First-principles data

TiBBi in Cmcm
functional: DFT-r2SCAN
net moment: 0.0 μB per atom

O7W2 in R3, No. 146, (11-20) surface
functional: DFT-r2SCAN
remark: may be polar
surface energy: 0.8 J/m²

Ca3O4V in Pm-3m, No. 221
functional: r2SCAN+U
volume: 13 Å³ per atom

AlBe2CN in P63/mmc, No. 194
functional: HSE06 with spin-orbit coupling where it matters, averaged at 300 K, over all directions
mean hole mass in HSE06: 0.44 mₑ

LuO6Sc3 in R3, No. 146
functional: DFT-r2SCAN
energy of formation: -3.8 eV per atom

CdGa4O7 in C2/c, No. 15
functional: DFT-r2SCAN
volume: 13 Å³ per atom

PbCu7W8O32 in C2
functional: r2SCAN+U
remark: the magnetic order is undecided
net moment: 0.0 μB per atom

CaPt in Cmcm
functional: DFT-r2SCAN
energy of formation: -0.9 eV per atom

Pt3Hg2Se in I4/mmm
functional: DFT-r2SCAN
density: 15.59 g/cm³
energy above competing phases: 198 meV/atom
cohesive energy: 3.42 eV/atom
states at Fermi level: 0.46 per eV per atom

Ca2HfO4 in Pmc21, No. 26
functional: DFT-HSE06
calculated least direct gap: 5.96 eV

F4ORbSb in P21/m, No. 11
functional: r2SCAN+rVV10
bulk modulus: 30 GPa

Ni11Ge2Se4 in P4mm
functional: r2SCAN+rVV10
exfoliation energy: 30.9 meV/Å²

As8Fe8NaSr3 in C2/m, No. 12
functional: DFT-r2SCAN
density: 5.59 g/cm³
energy above competing phases: 3 meV/atom
cohesive energy: 3.89 eV/atom
states at Fermi level: 0.35 per eV per atom

Ti2MnFe2Si in Cmcm
functional: DFT-r2SCAN
net moment: 0.6 μB per atom

NSb3Th in P21/m, No. 11
functional: r2SCAN+rVV10
volume: 27 Å³ per atom

Bi3Se4 in R-3m, No. 166
functional: r2SCAN+D4
volume: 29 Å³ per atom
observed: volume 29.67 Å³/atom (diffraction)

Ni7Si in Fm-3m
functional: DFT-PBEsol
net moment: 0.3 μB per atom

K5(CN2)2(NH2) in Pccn, No. 56
functional: DFT-HSE06
calculated band gap: 4.4 eV

Mg2Sb3Zr3 in P63/mcm, No. 193
functional: r2SCAN+rVV10
density: 6.52 g/cm³
energy above competing phases: 233 meV/atom
cohesive energy: 4.21 eV/atom
states at Fermi level: 0.71 per eV per atom

Cu8Ni10O in P-3m1, No. 164
functional: DFT-r2SCAN
shear modulus: 65 GPa
Young's modulus: 174 GPa

ordered Mg2.5Zn10.5GaSe14 in Cm, No. 8
functional: r2SCANh
calculated band gap: 1.7 eV

Ba2KLaPd4 in P21/m, No. 11
functional: DFT-r2SCAN
shear modulus: 12 GPa
Young's modulus: 32 GPa

BeSiB2P4 in I-4, (116) surface
functional: DFT-r2SCAN
remark: may be polar
surface energy: 1.6 J/m²

O3RaSn in P63/mmc, No. 194
functional: DFT-HSE06
calculated least direct gap: 3.33 eV
calculated band gap with spin-orbit coupling: 3.26 eV

MgAl2SiP4 in I-42m
functional: DFT-r2SCAN
bulk modulus: 85 GPa

Pd2Sn3 in P63/mmc, (0001) surface
functional: DFT-r2SCAN
surface energy: 0.9 J/m²

BeSi2CN2 in Cm
functional: DFT-HSE06
energy of formation: -0.9 eV per atom

RbKSi4O9 in P-1
functional: DFT-r2SCAN
mean surface energy of the equilibrium shape: 0.40 J/m²
share of the equilibrium shape on its main form of face: 42 %
flatness of the equilibrium shape: 1.01
elongation of the equilibrium shape: 2.7
sphericity of the equilibrium shape: 0.73
formation energy of a 5 nm particle: -2.763 eV per atom

CoSnW2 in I4/mmm, No. 139
functional: DFT-r2SCAN
shear modulus: 70 GPa
Young's modulus: 181 GPa

CaO6Pt3 in Cmmm, No. 65
functional: DFT-r2SCAN
density: 10.09 g/cm³
energy above competing phases: -37 meV/atom
cohesive energy: 4.86 eV/atom

Ga2GeLi2O8Ti in P2221, No. 17
functional: DFT-HSE06
calculated band gap: 4.8 eV

AsFO2 in Cc, No. 9
functional: r2SCAN+rVV10
energy of formation: -1.4 eV per atom